[HSE] barium tantalum oxide BaTa6O16 (Amm2): theoretical least direct gap = 4.49 eV, density = 8.17 g/cm³, energy above competing phases = 7 meV/atom
[HSE] barium tin sulfide Ba3Sn2S7 (P2_1/c): theoretical least direct gap = 3.33 eV, theoretical band gap with spin-orbit coupling = 3.31 eV
[HSE] Ba2TiO4 (barium orthotitanate) (I4/mmm): theoretical least direct gap = 3.48 eV
[HSE] scandium indium sulfide ScInS2 (R-3m): theoretical least direct gap = 2.17 eV, density = 4.08 g/cm³
[HSE] AsSe2Te (P1): theoretical least direct gap = 1.58 eV
[HSE] lanthanum yttrium scandium oxide La3YSc4O12 (Pm): theoretical least direct gap = 5.92 eV, theoretical band gap with spin-orbit coupling = 5.91 eV
[HSE] Ag3SbTe2S2 (C2): theoretical least direct gap = 0.97 eV, theoretical band gap with spin-orbit coupling = 0.98 eV
[HSE] barium zirconium oxide Ba2Zr7O16 (R-3): theoretical least direct gap = 5.69 eV, density = 5.95 g/cm³, energy above competing phases = 29 meV/atom
[HSE] K4SnSe4 (Pnma): theoretical least direct gap = 2.67 eV
[HSE] Cl4Rb2Te (I4/mmm): theoretical least direct gap = 3.19 eV
[HSE] lithium tin sulfide Li2Sn2S3 (C2/m): theoretical least direct gap = 1.05 eV
[HSE] Ge2KN3 (Cmc2_1): theoretical least direct gap = 3.33 eV, theoretical band gap with spin-orbit coupling = 3.33 eV
[HSE] lead titanium oxide Pb3TiO5 (P2_1): theoretical least direct gap = 3.82 eV, theoretical band gap with spin-orbit coupling = 3.44 eV, density = 7.33 g/cm³, energy above competing phases = 19 meV/atom
[HSE] scandium aluminum oxide Sc3AlO6 (R3): theoretical least direct gap = 6.37 eV
[r2SCAN+U] double perovskite Ba2MnMoO6: theoretical least direct gap = 1.53 eV, theoretical band gap with spin-orbit coupling = 1.53 eV
[HSE] barium gadolinium indium selenide Ba2GdInSe5 (Cmc2_1): theoretical least direct gap = 2.04 eV, theoretical band gap with spin-orbit coupling = 1.94 eV [experimental value: band gap 2.24 eV (diffuse reflectance)]
[HSE] La2CoO4 (P42/ncm): theoretical least direct gap = 2.93 eV, theoretical band gap with spin-orbit coupling = 2.89 eV
[HSE] silver cadmium indium sulfide AgCd2InS4 (Pmn2_1): theoretical least direct gap = 1.89 eV, theoretical band gap with spin-orbit coupling = 1.89 eV
[HSE] tin tungsten oxide Sn3WO6 (C2/c): theoretical least direct gap = 2.64 eV
[HSE] yttrium copper telluride YCuTe2 (C2/m): theoretical least direct gap = 1.14 eV, theoretical band gap with spin-orbit coupling = 0.77 eV [experimental value: YCuTe2 (low-temperature trigonal, P-3m1): band gap 0.6 eV (ceramic)]
[HSE] AsNbO8Pr2 (I-4m2) (remark: 4f levels left out): theoretical least direct gap = 6.04 eV
[HSE] sodium silver antimonide Na2AgSb (Cmcm): theoretical least direct gap = 1.15 eV, theoretical band gap with spin-orbit coupling = 1.02 eV
[HSE] Ni2HTeO6 (P1): theoretical least direct gap = 2.13 eV
[HSE] AgMg2GaS4 (I-42m): theoretical least direct gap = 3.33 eV, theoretical band gap with spin-orbit coupling = 3.25 eV
[HSE] Cd2I3Te (P2_1/c): theoretical least direct gap = 2.78 eV
[HSE] potassium silver titanium telluride KAg3TiTe4 (P-43m): theoretical least direct gap = 2.25 eV, theoretical band gap with spin-orbit coupling = 1.88 eV
[r²SCAN] yttrium gallium oxide Y3GaO6 (Ia-3), nonmagnetic calculation: theoretical least direct gap = 2.48 eV [experimental value: Y3GaO6 (Cmc21): band gap 5.49 eV (powder, UV-visible absorption)]
[r2SCAN+rVV10] S4Se4SiV4 (F-43m): theoretical least direct gap = 0.39 eV
[HSE] BeSiAsP (Cc): theoretical least direct gap = 1.69 eV
[HSE] CdHfCl6 (P-31c): theoretical least direct gap = 5.07 eV
[r2SCAN+rVV10] hexagonal antiperovskite Ba3NSb (P6_3/mmc): theoretical least direct gap = 1.05 eV
[HSE] K2PtTe2 (Immm): theoretical least direct gap = 2.20 eV, theoretical band gap with spin-orbit coupling = 1.39 eV